Calculated properties

With r2SCAN meta-GGA, we obtain for HfTaSb [Pnma] a volume of 20 Å³/atom.
Calculations on O11Ti3V2 [C2/c, No. 15] with r2SCAN+U yield a volume of 10 Å³/atom.
Calculations on BaSe4SnTl2 [P-421c, No. 114] with r2SCAN+rVV10 yield a volume of 30 Å³/atom.
With r2SCAN meta-GGA, we obtain for ZnWN2 [R3m] a volume of 11 Å³/atom.
Calculations on RhTl3 [P42/mnm, No. 136] with r2SCAN meta-GGA yield a volume of 25 Å³/atom.
In the lab, NbAs2 (C2/m) shows a volume of 18.01 Å³/atom (295 K, diffraction). Calculations on NbAs2 [C2/m] with r2SCAN meta-GGA yield a volume of 18 Å³/atom.
With GGA-PBEsol, we obtain for Zr2N [I41/amd] a volume of 16 Å³/atom.
With r2SCAN meta-GGA, we obtain for CsRb3Ir4Ta4O24 [C2] a volume of 15 Å³/atom.